DFT results

Formula; Space group; System; Method; Remark; Electron affinity [eV]; experiment
PtTeCl2; P-1; sheet, 1 layer; DFT (r2SCAN); -; 5.4; -
MgZnO2; Pna21; (100) surface, 11.3 Å film; DFT (r2SCAN); -; 3.3; -
triclinic cesium tin selenide (CsSnSe3); P-1; (100) face, 17.7 Å film; hybrid DFT (HSE06); -; 3.6; -
monoclinic SnNaF2Cl; P2_1/m; (001) face, 7.7 Å film; hybrid DFT (HSE06); -; 2.0; -
monoclinic KAsF6; C2/m; (001) face, 12.6 Å film; hybrid DFT (HSE06); -; 3.0; -
Mg2TaN3; C2/m; (010) surface, 13.9 Å film; hybrid DFT (HSE06); -; 3.9; -
orthorhombic magnesium lanthanum oxide (MgLa2O4); Cmce; (110) face, 7.5 Å film; WC; -; 0.9; -
tetragonal iron hafnium fluoride (Fe2HfF8); I-42m; (110) face, 7.0 Å film; DFT (r2SCAN); -; 4.8; -
trigonal rubidium mercury bismuth bromide (RbHgBiBr6); P312; (11-20) face, 14.6 Å film; DFT-LDA; -; 4.3; -
trigonal Mg2K2Si2O7; P-31m; (10-10) face, 8.8 Å film; sX-LDA; -; 0.9; -
monoclinic CdPbBr2I2; C2/m; sheet, 2 layers; rVV10; -; 4.2; -
rhombohedral cadmium sulfide (CdS); R3m; (11-20) face, 4.1 Å film; DFT (r2SCAN); -; 3.7; CdS (P63mc): electron affinity = 4.8 eV (single crystal, photoemission)
rhombohedral AuLaSTe; R-3m; sheet, 1 layer; HSE12s; doubtful; 4.8; -
Ga5P4As; I-4m2; (100) surface, 7.8 Å film; vdW-DF3-opt2; -; 4.3; -
monoclinic vanadium aluminum oxide (VAlO3); P2_1/m; (100) face, 14.7 Å film; vdW-DF2; not the ground state; 4.7; -
orthorhombic NaHF2; Pnnm; (001) face, 8.6 Å film; SCAN; -; 1.0; -